When SiTe2 in C2/c is calculated with r2SCAN+D3(BJ), the lattice parameter a is 11.52 Å, the cell parameter along the b axis is 6.778 Å and the c-axis lattice parameter is 6.437 Å.
When Cd substituting for Se in β-InSe in P63/mmc (1 in 16) is calculated with r2SCAN+D3(BJ), the calculated E_LUMO − E_HOMO is 0.000 eV.
We ran HSE06 hybrid DFT on a neutral Sn vacancy in Ti6PtSn2 in P-62m (27-atom cell) and found that its mean density of states in a window of roughly ±0.4 eV centred on E_F is 0.723 states/eV per atom.
When ZrRhCuZn in F222 is calculated with SG4, the mean density of states in a window of roughly ±0.4 eV centred on E_F is 0.621 states/eV per atom.
When a BaCu2HfSe4(001) slab in I222 (4.2 Å thick film) is calculated with HISS, the calculated E_g is 3.5 eV.
When a substitutional carbon impurity at the nitrogen site in MgHN in Ama2 (1 in every 16 substituted) is calculated with HSE06 hybrid DFT, the calculated E_LUMO − E_HOMO is 1.994 eV, the net spin magnetization integrated over the cell is 1 μB and the largest atomic spin magnetic moment is 0.362 μB.
In experiments on BaGe3 (I4/mmm), a = 7.826, c = 12.795 Å (293 K, synchrotron powder XRD). We ran r2SCAN meta-GGA on tI32-BaGe3 and found that its lattice parameter a is 7.766 Å and its c-axis lattice parameter is 12.97 Å.
When Y4RhNi in C2/c is calculated with PET-OMat-S (machine-learned potential), the lowest Γ-point phonon frequency excluding acoustic modes (imaginary reported as negative) is 30.50 cm^-1.
When neutral antisite zinc on the rhodium sublattice (4-fold site) in SrRh2Zn2 in I4/mmm (30-atom supercell) is calculated with DFT (PBEsol), the mean density of states in a window of roughly ±0.4 eV centred on E_F is 0.525 states/eV per atom.
When Ba2CaSeO6 in Fm-3m is calculated with MVS, the calculated min. direct gap is 3.681 eV.
When Sb substituting for Se (site 2 of 3) in ZrMoSe3Te in P3m1 (1 in 12) is calculated with LAK (remark: doubtful: it includes the strain energy of another functional's geometry), the substitution energy E_sub is 1.4 eV.
We ran PBEsol+U on a VO(001) slab in P4/nmm (8.9 Å thick film) and found that its net magnetization is 1.0 Bohr magnetons per atom.
When a TiRuIrAl(110) slab in F-43m (12.8 Å thick film) is calculated with r2SCAN+SOC, the E_vac − E_F is 4.6 eV.
When BaSb2O6 in P-31m is calculated with HSE06 hybrid DFT, the bulk modulus is 97 GPa.
We ran HSE06 hybrid DFT on a Mg2CdZnO4(100) slab in I-42m (4.7 Å thick film) (remark: doubtful: it includes the strain energy of another functional's geometry) and found that its surface energy is 2.4 J/m^2.
We ran MS0 on Sb substituting for W (site 2 of 2) in Nb2W2S7Te in P3m1 (1 in 6) (remark: doubtful: it includes the strain energy of another functional's geometry) and found that its substitution energy E_sub is 4.0 eV.